Calculated properties

Within PBEsol, a neutral Te interstitial in SnGe4Se4Te (Cm) (30-atom cell, from the pure elements) is found to have an E_f of 2.10 eV.
A La atom occupying an Y lattice site in rhombohedral Mg₂YPd₄Al (R3̄m) (1 of 4 replaced) was studied in r2SCAN, where its cell length a equals 4.536 Å, its c equals 23.22 Å, its ⟨d⟩ from the doped site to its 14 NNs equals 3.165 Å and its change in cell volume per atom equals 1.929 %.
Within r2SCAN, a Tl atom occupying an In lattice site in orthorhombic LaInPo₂ (Amm2) (1 of 6 replaced) is found to have a cell length a of 4.798 Å, a unit cell dimension b of 4.561 Å, a c of 12.40 Å, a ⟨d⟩ from the doped site to its 7 NNs of 3.324 Å and a change in cell volume per atom of 0.408 %.
Within PBEsol, a Fe atom occupying a Pt lattice site in tetragonal Pt₂CuAl₂ (P4/mbm) (1 of 12 replaced) is found to have a D(E) averaged from about 0.4 eV below to about 0.4 eV above EF of 0.284 states/eV per atom.
CrAl2 (I41/amd) was studied in optB86b-vdW (remark: doubtful: it includes the strain energy of another functional's geometry), where its ΔEf equals -0.03 eV/atom.
Within HSE06, the (001) surface of tetragonal Ti₈Al (I4/mmm) (3.9 Å slab) is found to have a D(E) averaged from about 0.2 eV below to about 0.2 eV above EF of 0.804 states/eV per atom.
As measured, MnRhSb (F-43m) has a volume of 19.34 Å³/atom (diffraction). MnRhSb (F-43m) was studied in PBEsol, where its atomic volume equals 18.0 Å³ per atom.
A Cl atom occupying a B lattice site in tetragonal ScMnFeB₂ (I4̄m2) (10% Cl doping) was studied in PBEsol+DMFT, where its long-time d-shell moment in the paramagnet (maximum over sites) equals 1.519 μB and its largest instantaneous d-shell magnetic moment equals 2.374 μB.